First-principles data

According to HSEsol, the (001) surface of Rb2AgPS4 (P-1) (10.1 Å film) has a calculated E_gap of 3.3 eV. In the lab, bulk Rb2AgPS4 (P-1) shows a band gap of 2.6 eV (298 K, diffuse reflectance).

According to HSE06, Ti2NiPtGe2 (P-4m2) has a calculated E_gap of 0.6 eV.

According to HSE06, the rhombohedral Cd5Se3Te2 (010) surface (No. 160) (6.6 Å slab) has a calculated E_gap of 2.2 eV. Experimentally, CdSe0.6Te0.4 (hexagonal, P63mc) has a band gap of 1.55 eV (film, optical absorption).

At the HSE06+D3(BJ) level, monoclinic PdPt2Se2Te4 (No. 8) shows a calculated E_gap of 0.0 eV.

According to HSEsol, a free-standing 2D crystal of trigonal O8P2W (No. 164) (thickness of 2 layers) has a calculated E_gap of 2.9 eV.

According to TASK, orthorhombic Mg5S3Te2 (No. 71) has a calculated E_gap of 2.0 eV.

According to HSE06, orthorhombic InS (Pnnm) has a calculated E_gap of 1.6 eV. Experiment gives it a band gap of 1.9 eV (single crystal, 300 K, optical measurements).

At the HSE06 level, the rhombohedral BiCs2I6In (10-10) surface (No. 148) (5.1 Å slab) shows a calculated E_gap of 1.7 eV.

At the HISS level, hexagonal Br3CsMg (No. 194) shows a calculated E_gap of 5.9 eV.

At the PBEsol+DMFT level, tetragonal NiTi3 (No. 123) shows a calculated E_gap of 0.0 eV.

At the HSE06 level, the (010) surface of Ta2Co3Cu3 (Cm) (5.4 Å film) shows a calculated E_gap of 0.0 eV.

At the r2SCAN level, a (001)-cut slab of Ba3CuPd3 (with a thickness of about 15 Å, orientation given in the ordered crystal's own axes) shows a calculated E_gap of 0.0 eV.

At the HSE03 level, the (001) surface of NiGaO3 (R-3) (8.8 Å film) shows a calculated E_gap of 1.6 eV.

According to MVS, the tetragonal Hf5Pd3 (110) surface (No. 123) (9.1 Å slab) has a calculated E_gap of 0.0 eV.

According to HSE03, a (0001)-cut slab of Au3CaZn3 (thickness ≈ 10 Å, indices referred to the ordered cell, Ba substituted for the outermost Ca) has a calculated E_gap of 0.0 eV.

According to HISS, Ti4AlGeN2 (P-6m2) has a calculated E_gap of 0.0 eV.